DFT results

CaAgVO4 (space group P21/m) by r2SCAN -> volume 17.4 Å³ per atom [expt.: CaAgVO4 (Pnma): volume 13.83 Å³/atom (diffraction)]
Ni15CuZn4 (space group P4/mmm) by r2SCAN -> volume 10.9 Å³ per atom
Fr2SrF4 (space group I4/mmm) by r2SCAN -> volume 24.7 Å³ per atom
Mg3ZrPd12 (space group P4/mmm) by r2SCAN -> volume 15.4 Å³ per atom
V4SbS8 (space group F-43m) by r2SCAN -> volume 19.8 Å³ per atom
CeP2S6 (space group P42/m) by r2SCAN+rVV10 -> volume 25.4 Å³ per atom
Cu3Au4Zn2 (space group C2/m) by r2SCAN -> volume 14.7 Å³ per atom
NbS2I2 (space group P-1) by r2SCAN+rVV10 -> volume 28.8 Å³ per atom
Cs2LiUCl6 (space group Fm-3m) by r2SCAN+U -> volume 30.6 Å³ per atom
FeInCrF6 (space group C2) by r2SCAN+U -> volume 16.4 Å³ per atom
Ta2NbMoTe8 (space group Imm2) by r2SCAN+rVV10 -> volume 27.0 Å³ per atom
Na6Cl5F (space group C2/m) by r2SCAN -> volume 20.4 Å³ per atom
RbCuInF6 (space group Imma) by r2SCAN+U -> volume 16.9 Å³ per atom
Rb2RhCl4F2 (space group C2/m) by r2SCAN+rVV10 -> volume 24.0 Å³ per atom
La2TaIr3Si4 (space group P-4m2) by r2SCAN -> volume 18.3 Å³ per atom
PtI2Cl2 (space group Cmmm) by r2SCAN+rVV10 -> volume 27.8 Å³ per atom
Ag3Te (space group I4/mmm) by r2SCAN -> volume 20.7 Å³ per atom
Rb5NpO6 (space group C2/m) by r2SCAN -> volume 20.5 Å³ per atom
BaCu2Ge2 (space group P4/nmm) by r2SCAN -> volume 20.0 Å³ per atom
Ta6Cr5Mn (space group Immm) by r2SCAN -> volume 14.7 Å³ per atom
La3Ga2Sn2 (space group Immm) by r2SCAN -> volume 28.6 Å³ per atom
C12H18N2O4 (space group P-1) by r2SCAN+rVV10 -> volume 8.2 Å³ per atom
NpPS4 (space group I41/acd) by r2SCAN -> volume 24.2 Å³ per atom [expt.: volume 23.61 Å³/atom (296 K, diffraction)]
Cs8Au4Br3Cl (space group R-3m) by r2SCAN+rVV10 -> volume 45.7 Å³ per atom